First-principles data

With HSE06, we obtain for CdLi2S4Sn (space group I-42m, #121) (-1.5% equibiaxial strain in (001)) a calculated lowest direct band-gap energy E_dir of 3.029 eV. In the lab, unstrained CdLi2S4Sn (orthorhombic, Pmn21) shows a band gap of 3.26 eV.
Calculations on Si3Sn2 (space group Imm2, #44) (at 6 GPa) with HISS (remark: doubtful) yield a calculated lowest direct band-gap energy E_dir of 0.220 eV.
Calculations on O4SbSc (space group Cmmm, #65) (uniaxial [010] strain of -0.8%) with HSE06 yield a calculated lowest direct band-gap energy E_dir of 3.370 eV.
With LDA, we obtain for KNa2O4Sb (space group I-42m, #121) a calculated lowest direct band-gap energy E_dir of 2.936 eV.
With PBEsol, we obtain for YAlO3 (space group P3m1) (-3% biaxial strain in the (0001) plane) a calculated lowest direct band-gap energy E_dir of 3.406 eV.
Calculations on BeZn3TeS3 (space group R3m) with r²SCAN+D4 yield a calculated lowest direct band-gap energy E_dir of 1.975 eV.
Calculations on Ba2LuO6V (space group Fm-3m, #225) with r2SCAN yield a calculated lowest direct band-gap energy E_dir of 1.854 eV.
Calculations on BeCd3Se4 (space group I-42m, #121) with GW (G₀W₀@r²SCAN) yield a calculated lowest direct band-gap energy E_dir of 2.219 eV.
With DD-RSH-CAM, we obtain for HfO4Ti (space group P-42_1m, #113) a calculated lowest direct band-gap energy E_dir of 5.164 eV.
Calculations on Ag3Te8Y3Zr (space group R-3m, #166) with rMS-RPBEl yield a calculated lowest direct band-gap energy E_dir of 0.668 eV.
Calculations on MgSe3Zn2 (space group I-4m2, #119) (-2% equibiaxial strain in (001)) with HSE06 yield a calculated lowest direct band-gap energy E_dir of 2.773 eV.
With HISS+SOC, we obtain for Cd4STe3 (space group Amm2) a calculated lowest direct band-gap energy E_dir of 1.137 eV.
Calculations on Mg2BeP2 (space group P3m1) with HSE06 yield a calculated lowest direct band-gap energy E_dir of 2.787 eV.
Calculations on HgAlAsSe (space group R3m) with evGW@r²SCAN yield a calculated lowest direct band-gap energy E_dir of 1.223 eV.
With DD-PBE0, we obtain for orthorhombic S2Si a calculated lowest direct band-gap energy E_dir of 5.459 eV.
With DD-r²SCANH, we obtain for GeHfO8Si2 (space group Cmm2, #35) (at 1.5 GPa) a calculated lowest direct band-gap energy E_dir of 5.977 eV.
With PBE0+SOC, we obtain for BaSr3Te4 (space group P4/mmm, #123) a calculated lowest direct band-gap energy E_dir of 2.733 eV.
With WC, we obtain for hexagonal diamond Si (space group P6_3/mmc, #194) (-1.5% equibiaxial strain in (10-10)) (remark: doubtful: the gap is so narrow that the bands may be crossed or inverted) a calculated lowest direct band-gap energy E_dir of 0.770 eV. Experimentally, unstrained Si (Fd-3m) has a smallest direct gap of 3.4 eV (298 K, at Γ).
Calculations on BaCaS2 (space group R-3m) with HSE06 yield a calculated lowest direct band-gap energy E_dir of 3.550 eV.
With HISS, we obtain for SbTaO4 (space group Cmc21) a calculated lowest direct band-gap energy E_dir of 4.741 eV. As measured, SbTaO4 (Pna21) has a band gap of 3.7 eV (powder, diffuse reflectance).
With r2SCAN, we obtain for AuCuF6 (space group R-3, #148) (+1.5% [0001]/[11-20] shear strain) (remark: doubtful: the gap is so narrow that the bands may be crossed or inverted) a calculated lowest direct band-gap energy E_dir of 0.340 eV.
Calculations on CdClLiSe (space group R3m, #160) (at the lattice parameters of LiMgSeCl) with DD-PBE0 yield a calculated lowest direct band-gap energy E_dir of 3.052 eV.
With HSE06, we obtain for F4HLi5 (space group R-3m, #166) ((0001) plane strained biaxially by +3%, remaining dimensions unchanged) a calculated lowest direct band-gap energy E_dir of 6.908 eV.
Calculations on rock salt CaO (space group Fm-3m, #225) (-2% equibiaxial strain in (110)) with mBJ yield a calculated lowest direct band-gap energy E_dir of 5.511 eV. When unstrained CaO (NaCl type, Fm-3m) is measured, the smallest direct gap is 6.88 eV (single crystal, 2 K, direct gap at X point).